Simulation summary

compound  symmetry  system  functional  remark  result  lab value
C15 YRh2  -  neutral point defect V_{Y}, 24-site supercell  DFT-PBEsol  -  N(E) within ~0.4 eV of E_F 0.777 states/eV per atom  -
AlCu  #123  neutral point defect H_{i}, 32-site supercell  PBE+D3  -  N(E) within ~0.4 eV of E_F 0.304 states/eV per atom  -
NbSiC2  #186  point defect Ta_{Nb}, site fraction 1/8  DFT-PBEsol  doubtful: it includes the strain energy of another functional's geometry  energy of substitution -0.11 eV  -
WMoS4  Pm  -  PBE+D3(BJ)  -  enthalpy of formation -0.99 eV per atom  -
HfSiO4  #65  (010) face, 9.8 Å thin film  r²SCANh  -  electron affinity (EA) 5.22 eV  -
delta-WN  #187  -  DFT-PBE  -  average volume per atom 10.3 Å3/atom  volume = 10.23 Å³/atom (diffraction)
TiMoC  #156  -  DFT-PBE  without LO-TO splitting  highest Γ-point phonon frequency 647 1/cm  -
InGa2PAs2  P3m1  (11-20) surface, 8.1 Å film  DFT-HSE06  -  electron affinity (EA) 3.72 eV  -